1. B2 CsCl: RPBE+D3 calculated electronic band gap 5.75 eV [observed: band gap = 8.3 eV (CsCl type, mostly low-temperature values)]
2. CoNi7Si4 in P-3m1: GGA-PBEsol calculated electronic band gap 0.00 eV
3. ordered Na2MgSe0.5S1.5 in Pmm2: HSE06@PBE calculated electronic band gap 3.54 eV
4. Cs2AgBiBr6 in P4/mmm, P4/mmm order with 33% unlike pairs: GGA-PBEsol calculated electronic band gap 0.00 eV [observed: Cs2AgBiBr6 (double perovskite, Fm-3m): band gap = 1.95 eV]
5. AsSbSTe2, two-dimensional structure: GGA-PBE calculated electronic band gap 0.89 eV
6. Mg6SiSnGe in Imm2, +0.8% biaxial strain in the (010) plane: HSEsol (remark: doubtful: the step to a band edge, which was taken from another method's bands, may not hold here) calculated electronic band gap 0.43 eV
7. beta-InSe in P63/mmc: HSE06 hybrid DFT calculated electronic band gap 1.01 eV [observed: band gap = 1.28 eV]
8. AuAlAsI in R3m: GW (G0W0@PBE) calculated electronic band gap 1.71 eV
9. ordered PbS0.25Se0.5Te0.25 in R3m, +1% (0001) biaxial strain, out-of-plane dimension fixed: DFT-LDA calculated electronic band gap 0.45 eV
10. HfSnSe4 in Imma: HSE06 hybrid DFT calculated electronic band gap 0.31 eV
11. Cs2NaGaF6 in Fm-3m: HSE06 hybrid DFT calculated electronic band gap 7.98 eV
12. Ta2NbN3 in P-6, -0.5% biaxial strain in the (10-10) plane: r2SCAN+rVV10 calculated electronic band gap 0.00 eV
13. ordered Ba0.5Ca0.5Hf0.5Ti0.5O3 in I-4, under 10 GPa: optB88-vdW calculated electronic band gap 3.09 eV
14. 1T'-TaTe2 in C2/m, -1.5% (001) biaxial strain, out-of-plane dimension fixed: LDA+SOC calculated electronic band gap 0.00 eV [observed: unstrained TaTe2 (C2/m): band gap = 0 eV (metallic, no gap)]
15. ordered Ge1.5Si1.5N4 in Pm, -1% [001] uniaxial strain: PBE0@PBE calculated electronic band gap 5.61 eV
16. LiHgO in C2/c, under 2.5 GPa: HSE06 hybrid DFT calculated electronic band gap 2.00 eV
17. Hf2PtCu in P4/mmm: LDA (VWN) calculated electronic band gap 0.00 eV
18. Sr2SnHfO6 in P4/mmm: MS2 calculated electronic band gap 2.74 eV
19. ordered RuGe0.25Si0.75 in R3, fixed Co4GeSi3 cell: DFT-LDA (remark: doubtful: the gap is so narrow that the bands may be crossed or inverted) calculated electronic band gap 0.12 eV
20. ordered SnSe0.5S0.5 in Pmc21: LDA (VWN) calculated electronic band gap 0.56 eV
21. γ-Si3N4 in Fd-3m: HSE06@PBE calculated electronic band gap 4.66 eV [observed: band gap = 4.8 eV (c (cubic))]
22. AgScO2 in P4/mmm: r2SCAN meta-GGA calculated electronic band gap 0.00 eV [observed: AgScO2 (R-3m): optical gap = 3.8 eV (powder, diffuse reflectance)]
23. MoSe2, two-dimensional structure: r2SCAN+rVV10 calculated electronic band gap 1.57 eV
24. ordered Mg0.25Zn0.75S in Pm, ordered Pm structure with 33% unlike-atom pairs: HSE06@PBE calculated electronic band gap 3.57 eV [observed: Mg0.25Zn0.75S (alloy, P63mc): band gap = 3.95 eV (film, 300 K, optical transmission)]